First-principles data

Task: estimate the PBEsol result for BaAgAl6 (space group P4/mmm).
Answer: DOS within ~0.2 eV of EF 0.290 states/eV per atom

Task: estimate the HSE06 result for Ca2CoPt3 (space group C2/m).
Answer: volume 18 A^3/atom

Q: What does PBEsol give for cesium germanium bromide (CsGeBr3) (space group P4/mmm)?
A: The median energy of optical transitions is 2.991 eV.

Task: estimate the PET-MAD-S 1.6 (machine-learned potential) result for RbIF6 (space group R-3m).
Answer: isotropic shear modulus μ (Hill approximation) 9.94 GPa, polycrystalline Young's modulus (Hill) 25.09 GPa, stiffness matrix element C11 39.72 GPa, stiffness matrix element C12 13.56 GPa, stiffness matrix element C13 4.88 GPa and stiffness matrix element C33 33.85 GPa

Task: estimate the PBEsol result for La4Ni8AgPtSb6 (space group I-42m).
Answer: DOS within ~0.4 eV of EF 0.630 states/eV per atom

Task: estimate the rigid-ion Morse (force field) result for α-strontium metasilicate (ε_[010] = +2.4%, uniaxial).
Answer: volume 16 A^3/atom
Experimentally, unstrained SrSiO3 (C2/c) has a volume of 14.92 Å³/atom (293 K, diffraction).

Task: estimate the rVV10 result for TcOF4 (space group C2/c).
Answer: volume 14 A^3/atom
Measurements on TcOF4 (P63/m) find a volume of 15.43 Å³/atom (diffraction).

Task: estimate the HSE06 result for Mg2HfGa (space group P4/mmm).
Answer: θD from the mean sound velocity 351.1 K

Task: estimate the revM06 result for potassium hexachlorocadmate (K4CdCl6) (space group R-3c) (biaxially strained by +1.5% in the (0001) plane).
Answer: theoretical direct gap Eg,dir 7.045 eV

Task: estimate the r2SCAN result for Zr4NbC4 (space group I4/m).
Answer: formation enthalpy -0.9 eV atom⁻¹

Task: estimate the optB88-vdW result for TaAl (space group Pm-3m) (remark: doubtful).
Answer: mean carrier speed at the Fermi energy 4.592 10⁵ m/s

Q: What does PBEsol give for Zn4InPbSi2As8 (space group Amm2) (ε_[010] = +1%, uniaxial)?
A: The volume is 23 A^3/atom.